Simulation summary

* SiCO<sub>4</sub> (#20), (110)-oriented surface, 13.3 Å thin film: HSE06@PBE CBM depth below vacuum 4.90 eV
* LaSi<sub>2</sub>NbO<sub>8</sub> (#119): SevenNet-l3i5 (machine-learned potential) elastic constant C<sub>44</sub> 38.47 GPa
* GaBP<sub>2</sub> (#115), Si<sub>Ga</sub> center, with 25% silicon: r²SCAN lattice constant a 3.468 Å, unit cell dimension c 5.114 Å, mean dopant–neighbour distance over the 4 closest atoms 2.260 Å, relative change in volume per atom -1.692 %
* ordered Mg<sub>0.5</sub>Zn<sub>0.5</sub>O (#141): GGA-PBEsol formation energy from the elements -2.11 eV/atom
* hexagonal cadmium telluride, (11-20)-oriented surface, 9.2 Å thin film: LDA theoretical band-gap energy 1.50 eV; vs measured: CdTe (P63mc): band gap = 1.47 eV (film, UV-Vis absorption)
* ordered InSe<sub>0.5</sub>S<sub>0.5</sub> (#160): PBE+D3(BJ) formation energy from the elements -0.54 eV/atom
* Y<sub>2</sub>TaNbO<sub>8</sub> (#21): GGA-PBE average volume per atom 15.0 Å^3/atom
* PdPb<sub>2</sub> (#140), Ni<sub>Pd</sub> center, substituted fraction x = 1/8: GGA-PBE substitution energy E<sub>sub</sub> 0.92 eV